{"formula": "In4Se3S", "sg": "P3m1", "case": "+1% biaxial strain in the (0001) plane", "xc": "LDA", "remark": "doubtful: the gap is so narrow that the bands may be crossed or inverted", "computed smallest direct gap [eV]": 0.094}
{"formula": "KLiNb2O6", "sg": "R3", "case": "-2% biaxial strain in the (0001) plane", "xc": "PBE", "lattice constant a [Å]": 5.250, "lattice constant c [Å]": 19.09, "density [g/cm³]": 3.585, "mean distance to the nearest neighbour [Å]": 1.977, "shortest distance from K to its first shell of neighbours [Å]": 2.701, "longest distance from K to its first shell of neighbours [Å]": 2.842}
{"formula": "Mo3NbS8", "sg": "No. 187", "xc": "PBEsol", "remark": "doubtful: it includes the strain energy of another functional's geometry", "formation energy [eV/atom]": -1.0}
{"formula": "m-Ni4B3", "xc": "PBE", "density of states within about 0.4 eV of the Fermi level [states/eV per atom]": 0.428}
{"formula": "AgPtCu", "sg": "No. 156", "xc": "PET-OMat-S (machine-learned potential)", "elastic constant C44 [GPa]": 38.18, "Poisson's ratio (Hill average)": 0.341, "longitudinal speed of sound in a polycrystal [km/s]": 4.061, "transverse speed of sound in a polycrystal [km/s]": 1.992, "elastic Debye temperature [K]": 269.9}
{"formula": "Ba2PbGeF12", "sg": "No. 12", "xc": "HSE06@PBE", "computed smallest direct gap [eV]": 5.661}
{"formula": "Li3La", "sg": "No. 225", "xc": "PBEsol", "formation energy [eV/atom]": 0.2}
{"formula": "Li3Al", "sg": "No. 139", "xc": "PBE", "density of states within about 0.2 eV of the Fermi level [states/eV per atom]": 0.397, "mean Fermi velocity [10⁵ m/s]": 6.648}
{"formula": "LiBiO2", "sg": "P4mm", "xc": "vdW-DF2", "remark": "doubtful", "hole mass (harmonic mean over directions) [m_e]": 0.771}
{"formula": "TaSnS4", "sg": "No. 65", "xc": "r2SCAN", "density of states within about 0.2 eV of the Fermi level [states/eV per atom]": 0.259}
{"formula": "1T-SnSe2", "sg": "P-3m1", "xc": "PBE+D3", "computed band gap [eV]": 0.3, "measured": "band gap 1.21 eV (300 K, piezoreflectance)"}
{"formula": "AgAuO", "sg": "No. 123", "case": "at 2.5 GPa", "xc": "r2SCAN", "volume [Å³/atom]": 16}
{"formula": "Mg2ZnCl6", "sg": "No. 12", "xc": "PBE0@PBE", "computed smallest direct gap [eV]": 6.970}
{"formula": "Al4AsPO3", "sg": "No. 187", "xc": "PBE", "volume [Å³/atom]": 15}
{"formula": "NbW3Se8", "sg": "No. 25", "xc": "LDA", "remark": "doubtful: it includes the strain energy of another functional's geometry", "formation energy [eV/atom]": -0.7}
{"formula": "Mg7Zr", "sg": "No. 225", "xc": "EAM (force field)", "lowest optical phonon at the zone centre (negative if imaginary) [cm⁻¹]": 94.69}
{"formula": "ordered Ge0.2Si0.8C", "sg": "No. 44", "xc": "PBE", "density [g/cm³]": 3.734, "mean distance to the nearest neighbour [Å]": 1.904, "lattice constant a [Å]": 3.135, "lattice constant b [Å]": 15.68, "lattice constant c [Å]": 4.433, "mean distance from the Ge site to its 4 nearest neighbours [Å]": 1.985}
{"formula": "BaPbZr2O6", "sg": "No. 123", "xc": "LAK", "remark": "doubtful: it includes the strain energy of another functional's geometry", "formation energy [eV/atom]": -3.2}
{"formula": "Hf2S2SeTe", "sg": "No. 156", "xc": "PBE+D3(BJ)", "formation energy [eV/atom]": -1.2}
{"formula": "ScInAl2O6", "sg": "No. 146", "case": "-3% uniaxial strain parallel to [0001]", "xc": "WC", "computed band gap [eV]": 3.1}
{"formula": "InGa6YN8", "sg": "No. 111", "xc": "PET-MAD-S 1.6 (machine-learned potential)", "bulk modulus [GPa]": 167}
{"formula": "HfZr2Nb2N5", "sg": "No. 160", "xc": "r2SCAN", "formation energy [eV/atom]": -1.7}
{"formula": "AuO2 (gold dioxide)", "sg": "No. 166", "xc": "LDA", "remark": "doubtful: it includes the strain energy of another functional's geometry", "formation energy [eV/atom]": 0.1}
{"formula": "ZnSn3O4", "sg": "No. 99", "xc": "rev-vdW-DF2", "volume [Å³/atom]": 18}